At the GGA-PBEsol level, CaMg2Sb2 (P-3m1) (+1.5% biaxial strain in the (0001) plane, other dimensions held) shows an energy relative to the unstrained cell of 4.166 meV/atom and a mean in-plane stress, positive in tension of 1.573 GPa.
At the PET-OMat-S (machine-learned potential) level, SnGeSi4 (Imm2) shows a lowest optical phonon at the zone centre (negative if imaginary) of 76.94 cm⁻¹.
According to GW (G0W0 from PBE), LaLiO2 (P4/mmm) has a computed band gap of 1.8 eV.
At the GGA-PBEsol level, Mg2SnSiN4 (I-4) (-3% biaxial strain in the (100) plane) shows a lattice constant c of 8.534 Å, a density of 4.416 g/cm³, a mean distance to the nearest neighbour of 1.868 Å, a shortest distance from Sn to its first shell of neighbours of 2.043 Å, a longest distance from Sn to its first shell of neighbours of 2.051 Å and a strain normal to the (100) plane of 2.930 %.
At the HSE06@PBE level, TaInO4 (I41/amd) shows a computed smallest direct gap of 4.483 eV.
According to PBE+rVV10L, Ni2CoCu3P3 (Amm2) (biaxially strained by -1% in the (010) plane) has a computed band gap of 0.0 eV.
According to r2SCAN meta-GGA, GaSe (I4/mcm) (-1.2% uniaxial strain parallel to [110]) has a mean transverse strain of 0.259 %.
At the vdW-DF2 level, Au5Cu3Sn8 (P2/m) (+2% uniaxial strain along [001]) shows a density of states within about 0.4 eV of the Fermi level of 0.449 states/eV per atom.
According to RPBE, Fe4BaSb12 (Im-3) has a largest spin moment on one atom of 0.645 μB.
At the PET-OMat-S (machine-learned potential) level, LiFePO4 (R-3) (remark: not the ground state) shows an elastic constant C44 of 9.04 GPa, a Poisson's ratio (Hill average) of 0.369, a longitudinal speed of sound in a polycrystal of 5.809 km/s, a transverse speed of sound in a polycrystal of 2.648 km/s and an elastic Debye temperature of 389.1 K.
According to GGA-PBEsol, NiPd3Pt4Si8 (Pm) (biaxially strained by +2% in the (001) plane) has a density of states within about 0.4 eV of the Fermi level of 0.282 states/eV per atom and a mean in-plane stress, positive in tension of 5.447 GPa.
According to GGA-PBEsol, PbGaV6 (Pm-3) has a density of states within about 0.2 eV of the Fermi level of 1.530 states/eV per atom, a spin polarisation near the Fermi level of -25.65 % and a largest spin moment on one atom of 0.249 μB.
At the rSCAN level, CdMgSe2 (I-42d) (remark: doubtful: it includes the strain energy of another functional's geometry) shows a formation energy of -1.1 eV/atom.
According to PBE+U, Na5Mn6O12 (P1) has a largest spin moment on one atom of 3.880 μB.
According to GGA-PBEsol, VTaO5 (P2/m) has a volume of 12 Å³/atom. As measured, VTaO5 (Pnma) has a volume of 16.19 Å³/atom (diffraction).
According to r2SCAN meta-GGA, A15 Cr3Si has a density of states at the Fermi level of 0.651 states/eV per atom, a shear modulus (Hill average) of 171.2 GPa, a Young's modulus (Hill average) of 423.7 GPa, an elastic constant C11 of 528.1 GPa, an elastic constant C12 of 138.7 GPa and an elastic constant C44 of 157.2 GPa. When Cr3Si (Pm-3n) is measured, the shear modulus is 137 GPa, the Young's modulus is 351 GPa, the C11 is 416 GPa, the C12 is 98.7 GPa and the C44 is 128.7 GPa (single crystal, ultrasonic wave speeds).